We ran MACE-MPA-0 (machine-learned potential) on Ba2AgSb in Fm-3m (+1% biaxial strain in the (110) plane) and found that its V/N is 38.0 Å³/atom. We ran GGA-PBEsol on Al2KRbBr8 in Cmmm and found that its V/N is 31.7 Å³/atom. When Al2Ga6P7As in P3m1 is calculated with GFN1-xTB (tight binding), the V/N is 22.3 Å³/atom. We ran GGA-PBEsol on Sn3AgAu in C2 (+3% uniaxial strain along [100]) and found that its V/N is 23.1 Å³/atom. We ran GFN1-xTB (tight binding) on CuAu-ordered InGaP2 in P-4m2 and found that its V/N is 24.1 Å³/atom. When Al2MgN2 in R-3m is calculated with GGA-PBE, the V/N is 11.5 Å³/atom. When SiP2O7 in P63/m (started as P63) is calculated with GGA-PBEsol, the V/N is 11.7 Å³/atom. As measured, SiP2O7 (P21/c) has a volume of 11.01 Å³/atom (diffraction). We ran GGA-PBE on NiCoGe in P3m1 and found that its V/N is 11.8 Å³/atom. We ran GGA-PBE on CoGe in Pm-3m and found that its V/N is 12.8 Å³/atom. We ran LDA on Zr2SrBaO6 in P4/mmm and found that its V/N is 14.1 Å³/atom. When In4AlP4Sb in Cm is calculated with GGA-PBE, the V/N is 26.9 Å³/atom. When Cs4NaLiSb2Cl12 in I4/mmm (-2% uniaxial strain along [001]) is calculated with GGA-PBEsol, the V/N is 29.6 Å³/atom. When anti-Ruddlesden-Popper Ca4Sb2O in I4/mmm is calculated with PET-OMAD-S (machine-learned potential), the V/N is 24.8 Å³/atom. Measurements on Ca4Sb2O (I4/mmm) find a volume of 25.53 Å³/atom (diffraction). We ran Stillinger-Weber (force field) on Cd2SeTe in R3m (at 3 GPa) and found that its V/N is 29.0 Å³/atom. When TlMo3Te3 in P6_3/m (-0.75% uniaxial strain along [11-20]) is calculated with PET-OMat-S (machine-learned potential), the V/N is 27.0 Å³/atom. As measured, unstrained TlMo3Te3 (P63/m) has a volume of 25.20 Å³/atom (diffraction). When Ta2LaCaO6 in Fm-3m is calculated with MACE-MPA-0 (machine-learned potential), the V/N is 13.2 Å³/atom. When Li2AuAsO4 in P-42m is calculated with GGA-PBEsol, the V/N is 12.2 Å³/atom. We ran Stillinger-Weber (force field) on Cd2Zn3S4Se in R3m (at 1.5 GPa) and found that its V/N is 21.9 Å³/atom. When HgCd3Se4 in Pm is calculated with Stillinger-Weber (force field), the V/N is 27.8 Å³/atom. We ran PET-MAD-S 1.6 (machine-learned potential) on Zn2Ca in Imma and found that its V/N is 20.5 Å³/atom. When NbN in Fm-3m (at 8 GPa) is calculated with PET-OMAD-S (machine-learned potential), the V/N is 10.3 Å³/atom. When NbN (Fm-3m) at ambient pressure is measured, the volume is 10.47 Å³/atom (diffraction). When WHfO5 in Pmn2_1 (+1% biaxial strain in the (100) plane) is calculated with GGA-PBE, the V/N is 14.7 Å³/atom. We ran MACE-MPA-0 (machine-learned potential) on TaVO4 in Cmmm (at 15 GPa) and found that its V/N is 10.8 Å³/atom. When B4NP3 in Pmm2 is calculated with PET-MAD-S 1.6+D3(BJ) (machine-learned potential), the V/N is 10.1 Å³/atom. When TaWO4 in I-4m2 (at 12 GPa, started as F222) is calculated with GGA-PBEsol, the V/N is 10.6 Å³/atom. When O3-ScNaO2 (-1.5% biaxial strain in the (0001) plane) is calculated with GGA-PBEsol, the V/N is 11.4 Å³/atom. Experimentally, unstrained ScNaO2 (R-3m) has a volume of 11.77 Å³/atom (diffraction). We ran GGA-PBEsol on ZrBaS3 in P6_3/mmc and found that its V/N is 24.3 Å³/atom. When hexagonal La2O2S (+1.5% biaxial strain in the (0001) plane) is calculated with GGA-PBE, the V/N is 20.2 Å³/atom. Measurements on unstrained La2O2S (P-3m1) find a volume of 19.70 Å³/atom (diffraction). When Ga5Al3Se6S2 in P3m1 (-1% biaxial strain in the (0001) plane) is calculated with PBE+D3(BJ), the V/N is 23.5 Å³/atom. When NbKO3 in Pm-3m (-0.8% uniaxial strain along [111]) is calculated with rev-vdW-DF2, the V/N is 13.0 Å³/atom. In the lab, unstrained NbKO3 (P4mm) shows a volume of 12.98 Å³/atom (diffraction). When AgCu2Al in R-3m (at 4 GPa) is calculated with EAM (force field), the V/N is 14.0 Å³/atom. We ran PET-OMat-S (machine-learned potential) on Fe3Co2 in I4/mmm (+1.5% biaxial strain in the (001) plane) and found that its V/N is 11.7 Å³/atom.